Al1 O3 V1 in R-3, start: HSE06; DFT (HSE06); band gap of the HSE06 run from which G0W0 starts: 2.91 eV
Fe1 Ge2 Nd1 O7 in P2<sub>1</sub>/c; r²SCAN+U; energy of formation: -2.3 eV/atom
C3 Ca2 O9 Sr1 in P31c; diffusion Monte Carlo on cohesion (with LDA's fixed nodes, against r²SCAN); correction by diffusion Monte Carlo to the cohesive energy: -0.12 eV per atom
Ag3 Dy2 Rb1 Te5 in Cmcm; HSE06 hybrid DFT (remark: 4f levels left out); calculated least direct gap: 1.71 eV
V2Mo2C3 in C2/m; r2SCAN meta-GGA; volume: 11 Å³/atom
Na2LiAlH6 in Fm-3m, (111) surface; r2SCAN meta-GGA; surface energy: 0.5 J/m2
MgNi2O3 in Immm; r2SCAN meta-GGA; energy of formation: -1.8 eV/atom
Al4 O11 Y4 in P1; HSE06 hybrid DFT; calculated least direct gap: 3.01 eV
V<sub>4</sub>AlC<sub>3</sub> MAX phase in P6<sub>3</sub>/mmc; r2SCAN meta-GGA; bulk modulus: 232 GPa
Ca1 Pt2 Si1 in P6<sub>2</sub>22; r2SCAN meta-GGA; bulk modulus: 131 GPa
alpha-cristobalite SiO2 in P41212; r2SCAN meta-GGA; shear modulus: 43 GPa; Young's modulus: 65 GPa; vs measured: shear modulus = 39.1 GPa (α-cristobalite, 298 K, isotropic average), Young's modulus = 65 GPa (low cristobalite, 296 K)
Bi6 Mo1 O12 in R-3; derived from r²SCAN and from the RPA on formation and cohesion (on r²SCAN's orbitals); excess of the RPA's formation energy over the functional's: 0.026 eV per atom
Li5 N3 Ni3 in P-62m; r²SCAN+DMFT at 600 K, paramagnetic; mass enhancement by DMFT: 1.44; electronic heat capacity coefficient γ by DMFT, per formula unit: 10.9 mJ/(mol K²); instantaneous local moment by DMFT: 1.059 μB; lasting local moment by DMFT: 0.14 μB; paramagnet's gap by DMFT: 0.0 eV
CaCoSi2 in P21/m; r2SCAN meta-GGA; density: 3.93 g/cm³; energy above competing phases: 17 meV/atom; cohesive energy: 4.56 eV/atom; states at Fermi level: 0.31 per eV per atom
La4 Mo2 O11 in P4<sub>2</sub>/n; r²SCAN+U; energy of formation: -3.2 eV/atom
Ba1 In2 Sb4 in Pnma, element: Sb; r²SCAN, with a core hole; mean Sb 3d5/2 binding energy with a core hole: 527.55 eV; range of the Sb 3d5/2 binding energies over the sites: 0.78 eV
(31-3)-oriented Bi2 Hg4 Rb3 surface in C2/m; r²SCAN+rVV10; work function: 3.3 eV
calcite-type scandium orthoborate; r2SCAN meta-GGA; bulk modulus: 176 GPa; vs measured: bulk modulus = 166 GPa (synchrotron powder XRD in a diamond anvil cell at room temperature)
Ba(BF4)2 in C2/m; r2SCAN meta-GGA; net moment: 0.0 μB/atom
Gd1 O3 Ti1 in Pnma; r²SCAN+U; volume: 12 Å³/atom
Fe8 Pt1 in I4/mmm; r2SCAN meta-GGA; calculated band gap: 0.0 eV
Ag2InAlSe4 in I-4; r2SCAN meta-GGA; energy of formation: -0.6 eV/atom
Ni4 Ta3 in I4/mmm; r2SCAN meta-GGA; net moment: 0.0 μB/atom
wurtzite-derived Mg<sub>2</sub>SbN<sub>3</sub>; the RPA on formation and cohesion (on r²SCAN's orbitals); cohesive energy by the RPA: 3.79 eV per atom; formation energy by the RPA: -0.50 eV per atom